Crystal & Space group & System & Method & Result & experiment \\
\hline
Al3PAs2 & #119 & - & PBEsol & bulk modulus K 77 GPa & - \\
wurtzite AlN & - & +1.2% uniaxial strain along [1-100] & PBEsol & cell length a 3.140 Å; cell length c 4.976 Å; volumetric mass density 3.229 g/cm^3; mean NN distance 1.896 Å; d_min(Al–first shell) 1.896 Å; longest Al bond length in the first coordination shell 1.906 Å & unstrained AlN (P63mc): a = 3.112, c = 4.98 Å, density 3.23 g/cm³ (298 K) \\
zinc-blende InP & - & +1% biaxial strain in the (111) plane & GW (G₀W₀@PBE) & computed E_gap 1.12 eV & unstrained InP (zinc-blende, F-43m): band gap 1.29 eV \\
Zr-Ni compound Zr2Ni & #140 & +2.4% uniaxial strain along [100], other dimensions held & PBEsol & electron-phonon coupling parameter 0.792; electronic mean free path ℓ at room temperature 2.064 nm & - \\
cubic perovskite TaKO3 & - & +1.5% biaxial strain in the (001) plane, other dimensions held & HSE06@PBE & computed lowest direct bandgap 4.482 eV & unstrained TaKO3 (Pm-3m): smallest direct gap 4.15 eV (295 K, spectroscopic ellipsometry) \\
hcp Ti & - & at 5 GPa & MEAM (force field) & frequency of the lowest Γ-point optical mode (negative values denote imaginary frequencies) 175.6 cm-1 & - \\
Li2ZrN2 (lithium zirconium nitride) & #164 & +0.8% biaxial strain in the (0001) plane & PBEsol & atomic volume 10.1 Å3/atom & - \\
LiZnP (lithium zinc phosphide) & #216 & -1.5% uniaxial strain along [111] & PET-OMAD-S (machine-learned potential) & strain energy per atom 1.533 meV atom⁻¹; uniaxial stress (+ tensile, − compressive) -2.176 GPa & - \\
GaIn2P2As & #119 & - & PBEsol & atomic volume 24.4 Å3/atom & - \\
TiMoN (titanium molybdenum nitride) & #109 & - & r2SCAN & second-order elastic constant C33 259.4 GPa; second-order elastic constant C44 98.10 GPa; intraband plasma frequency ωp (isotropic average) 3.240 eV; ωp (basal plane) 3.531 eV; Drude plasma frequency for light polarized along c 2.560 eV; product of resistivity and electron mean free path, averaged over directions 13.43 10⁻¹⁶ Ω m² & - \\
InAl3As4 (indium aluminum arsenide) & #215 & - & PBEsol & cell length a 5.778 Å; volumetric mass density 4.265 g/cm^3; mean NN distance 2.486 Å & - \\
Ta-Rh-Al compound Ta2RhAl5 & #123 & - & r2SCAN & D(E) averaged from about 0.2 eV below to about 0.2 eV above EF 0.547 states/eV per atom; Hill shear modulus 82.97 GPa; VRH Young's modulus 211.4 GPa; second-order elastic constant C11 236.6 GPa; second-order elastic constant C12 143.5 GPa; second-order elastic constant C13 99.53 GPa & - \\